First-principles data

crystal; symmetry; system; theory; remark; result; expt.
cesium yttrium cadmium nitride (CsYCdN2); P-4m2; -; MACE-MPA-0 (machine-learned potential); -; volume per atom 25.4 Å³/atom; -
titanium tungsten oxide (TiWO4); I-4m2; (100) slab, 3.9 Å film; r2SCAN+SOC; -; computed energy band gap 0.00 eV; -
zirconium iron palladium silicide (ZrFePdSi2); I-4m2; (100) slab, 3.9 Å film; DFT-PBEsol; doubtful: it includes the strain energy of another functional's geometry; surface formation energy 2.25 J/m2; -
lanthanum oxyselenide (La2O2Se); P-3m1; (11-20) slab, 8.1 Å film; DFT-PBE; doubtful: it includes the strain energy of another functional's geometry; surface formation energy 0.78 J/m2; -
Fe-Ni compound Fe3Ni2; C2/m; -; DFT-PBE; -; "lattice parameter along the a axis 8.314 Å; cell length b 2.505 Å; unit-cell edge length c 6.216 Å; crystallographic density D_x 8.265 g cm⁻³; mean NN distance 2.484 Å; β (conventional cell) 117.8 degrees"; -
magnesium zinc oxide (MgZn3O4); P3m1; -; DFT-r2SCAN; -; "computed largest energy gap near the Fermi level 1.504 eV; computed energy gap between occupied and unoccupied states 1.504 eV"; Mg0.25Zn0.75O (alloy, wurtzite, P63mc): band gap 3.8 eV (film, 300 K, optical absorption)
kotulskite (PdTe); P63/mmc; Ag substituting for Pd, 1 in 16; SevenNet-0 (machine-learned potential); -; substitution energy E_sub 0.73 eV; -
Zn2Mn3O8; P63mc; -; DFT-PBE; -; "lattice parameter along the a axis 5.797 Å; unit-cell edge length c 9.395 Å"; -